Calculated properties

BEEF-vdW gives intermetallic Mg3Zn2Sn (#123) (remark: doubtful: it includes the strain energy of another functional's geometry) a formation energy per atom of -0.1 eV atom⁻¹. DFT-PBEsol gives Ca2SnS2O2 (Pbam) a formation energy per atom of -1.8 eV atom⁻¹. hybrid DFT (HSE06) predicts that a K-for-Sc substitution (site 1 of 2) in yttrium scandium oxide (Y3ScO6) (#148) (1 in 4) has a calculated largest spacing between adjacent energy levels near the Fermi level of 5.175 eV, a calculated HOMO-LUMO gap of 0.216 eV, a net spin magnetisation per cell of 2 Bohr magnetons and a maximum site-projected spin moment of 0.269 Bohr magnetons. DFT-PBEsol predicts that the intermetallic LaSc2Al2 (100) surface (#127) (4.3 Å film) has a work function Φ of 3.8 eV. WC gives intermetallic La2AgCu (#26) (remark: doubtful: it includes the strain energy of another functional's geometry) a formation energy per atom of -0.1 eV atom⁻¹. hybrid DFT (HSE06) predicts that the (110) surface of strontium scandium oxide (Sr2Sc2O5) (#12) (7.7 Å film) has an ionization energy of 4.8 eV. DFT-PBEsol predicts that the (001) surface of lithium tantalum nitride (Li2Ta3N5) (#12) (9.6 Å film) (remark: doubtful: the cell's symmetry or starting geometry may have kept it from a lower structure) has a surface energy of 2.1 J/m². DFT (LDA) predicts that Y2Ni2Sn (Immm) has a mean density of states in a window of roughly ±0.2 eV centred on EF of 0.752 states/eV per atom. DFT-PBEsol gives intermetallic CrPd6Ru2 (#71) (remark: doubtful) a density of 11.76 g/cm3, an average nearest-neighbor distance of 2.665 angstrom, a unit cell dimension a of 3.834 angstrom, a lattice parameter b of 8.103 angstrom, a unit-cell edge length c of 8.112 angstrom and a mean separation ⟨d⟩ between ruthenium and its 12 closest neighbors of 2.704 angstrom. HSE06+D3 gives a sheet of InGa3Se4 (P2/m) (2 layers) a calculated Eg of 2.2 eV. WC gives a neutral Si vacancy in a sheet of AlPSiS (48-atom cell) a calculated largest spacing between adjacent energy levels near the Fermi level of 1.220 eV and a calculated HOMO-LUMO gap of 0.170 eV. SevenNet-l3i5+D3(BJ) (machine-learned potential) predicts that a sheet of Te2Se (P63mc) (2 layers) has a cleavage energy Ecl of 0.5 J/m². r2SCAN+D3(BJ) gives Sb2H8IBr (#99) a bulk modulus K of 18 GPa. PBEsol+DMFT gives hafnium tantalum chromium nitride (HfTaCrN3) (#12) a maximum long-time d-shell magnetic moment in the paramagnetic phase of 1.880 Bohr magnetons and a largest instantaneous d-shell magnetic moment of 2.441 Bohr magnetons. DFT (r2SCAN) gives a Fe-for-vanadium substitution (5-fold site) in vanadium nitride (V4N3) (#139) (1 in 20) (remark: doubtful) a unit cell dimension a of 4.075 angstrom, a unit-cell edge length c of 7.982 angstrom, an average distance from the impurity site to the 5 nearest atoms of 2.134 angstrom and a relative change in volume per atom of 0.951 %. DFT-PBEsol gives a neutral H interstitial in Ge7S3Se4 (Cm) (42-atom cell, from the pure elements) a defect formation enthalpy ΔHf of 1.3 eV. EAM (force field) predicts that the intermetallic MgPtPd4 (010) surface (#65) (5.8 Å film) has a surface energy of 1.8 J/m². DFT (r2SCAN) predicts that a neutral Ir vacancy in intermetallic IrCuAl6 (#123) (32-atom cell, from the pure elements) has a defect formation enthalpy ΔHf of 2.4 eV. HSE06+D3 gives a 2D slab of zirconium(IV) selenide (#166) (1 layer) an electron effective mass m* of 0.38 m0. DFT-PBEsol predicts that Hf4GaGeB2 (#38) has a mean density of states in a window of roughly ±0.4 eV centred on EF of 0.590 states/eV per atom. OFR2 gives the intermetallic Ti4RuPd (110) surface (#123) (8.6 Å film) a work function Φ of 4.1 eV. N12 predicts that the (11-20) surface of barium copper antimonide (BaCuSb) (#194) (9.1 Å film) (remark: doubtful: it includes the strain energy of another functional's geometry) has a surface energy of 0.6 J/m². hybrid DFT (HSE06) gives scandium niobium germanide (ScNbGe) (#129) a mean density of states in a window of roughly ±0.2 eV centred on EF of 0.794 states/eV per atom. MACE-MPA-0+D3(BJ) (machine-learned potential) gives HfZr2TiSi4O16 (#115) a bulk modulus K of 214 GPa. hybrid DFT (HSE06) predicts that the Y3Te2Se (110) surface (#139) (11.8 Å film) has a work function Φ of 3.0 eV. DFT (LDA) predicts that scandium copper nickel germanide (Sc2Cu5NiGe) (#8) (remark: doubtful: it includes the strain energy of another functional's geometry) has a Sc2Ni6Ge–Sc2Cu6Ge mixing energy (C2/m endmembers as reference) of -10.73 meV per atom. hybrid DFT (HSE06) predicts that a Co-for-Ni substitution (4-fold site) in intermetallic CaLa2Ni4Ga2 (#12) (1 in 12) has a mean density of states in a window of roughly ±0.4 eV centred on EF of 0.480 states/eV per atom. SevenNet-l3i5 (machine-learned potential) gives CsTaP2O8 (#12) a formation energy per atom of -2.5 eV atom⁻¹. HSE06+SOC predicts that GaAlS3 (R32) has a calculated largest spacing between adjacent energy levels near the Fermi level of 2.329 eV and a calculated HOMO-LUMO gap of 2.329 eV. vdW-DF-cx predicts that intermetallic La2Y3Pd2 (#2) has a mean density of states in a window of roughly ±0.4 eV centred on EF of 1.144 states/eV per atom. DFT (LDA) predicts that zirconium nickel silicide (ZrNi2Si2) (#69) has an atomic volume of 13 Å³ per atom. When ZrNi2Si2 (I4/mmm) is measured, the volume is 13.61 Å³/atom (diffraction). PBEsol+D3(BJ) gives a Sn-for-Bi substitution in SrBiNO5 (#1) (1 in 4) a net spin magnetisation per cell of 1 Bohr magnetons and a maximum site-projected spin moment of 0.493 Bohr magnetons.